Compound  Symmetry  Case  Theory  Computed band gap [eV]  lab value
(100)-oriented Cd<sub>2</sub>HgSeTe<sub>2</sub> surface  I-4m2, #119  film thickness 4.6 Å  revPBE+D3  1.56  -
(11-20)-oriented AgLaF<sub>4</sub> surface  R-3m, #166  film thickness 8.3 Å  PBEsol+D3(BJ)  2.62  -
BiSbSe<sub>2</sub>Te  P2/m, #10  -  HSE06@PBE  0.70  BiSbSe2Te (tetradymite solid solution, R-3m): band gap 0.3 eV (77 K, scanning tunneling spectroscopy)
Ni3Sb  Pmmn  (100) surface, 8.4 Å film  revPBE  0.00  -
SnNaP  P6<sub>3</sub>mc, #186  -  PBE0@PBE  1.69  optical gap 0.95 eV (from a Tauc plot for an indirect gap, at an unstated temperature, by diffuse reflectance)
rhombohedral BiI3  R-3  -  revTPSS  2.56  band gap 1.67 eV
wurtzite cadmium monosulfide  -  -  AM05  1.11  band gap 2.5 eV (298 K)
(010)-oriented ordered Ge<sub>0.5</sub>Si<sub>0.5</sub>O<sub>2</sub> surface  P2<sub>1</sub>2<sub>1</sub>2, #18  film thickness 9.4 Å  HSE06@PBE  4.99  -